Formula & Space group & Theory & Remark & Formation energy per atom [eV per atom] & experiment \\
\hline
Cu$_{3}$AgGe$_{2}$Se$_{2}$Te$_{4}$ & P1 & PET-OMat-S (machine-learned potential) & - & -0.12 & - \\
1T-MoTe2 & P-3m1 & r2SCAN+rVV10 & - & -0.11 & MoTe2 (P21/m): formation enthalpy -84 kJ/mol, or -0.2902 eV/atom (powder, 298.15 K, quoted from O'Hare and Hope) \\
In$_{4}$Al$_{2}$N$_{3}$Sb$_{3}$ & P3m1 & PBEsol & - & 0.16 & - \\
Cu3P2 & P-4m2 & r²SCAN & - & 0.05 & - \\
InCu & Pmma & PBEsol & - & 0.10 & - \\
V5Zn & Cmmm & PET-OMAD-S (machine-learned potential) & - & 0.02 & - \\
Zr$_{2}$NbSb & Ama2 & HSE06 & doubtful: it includes the strain energy of another functional's geometry & -0.41 & - \\
Cd$_{5}$ZnS$_{4}$Te$_{2}$ & P3m1 & LAK & doubtful: it includes the strain energy of another functional's geometry & -0.77 & - \\
Ca$_{2}$PtSe & P4/mmm & RPA@r2SCAN & - & -1.44 & - \\
NbMn & Pm$\bar{3}$m & LAK & - & 0.25 & - \\
Nb$_{3}$Pd & Pm$\bar{3}$n & TPSS & doubtful: it includes the strain energy of another functional's geometry & -0.13 & - \\
GaAlO$_{3}$ & Pmn2$_{1}$ & SevenNet-0 (machine-learned potential) & - & -2.38 & - \\
VFe$_{3}$Se$_{4}$ & P$\bar{4}$3m & mBEEF & doubtful & -0.47 & - \\
ordered AlP$_{0.25}$As$_{0.5}$Sb$_{0.25}$ & R3m & PET-OMAD-S (machine-learned potential) & - & -0.35 & - \\
ScNiGe & P$\bar{6}$2m & SevenNet-0 (machine-learned potential) & - & -0.81 & - \\
caesium platinide & Fm$\bar{3}$m & PBEsol & - & 0.03 & - \\